| compound | space group | method | volume [Å³/atom] | expt. |
|---|---|---|---|---|
| PbGe4O9 | C2 | r²SCAN | 13 | volume = 12.59 Å³/atom (diffraction) |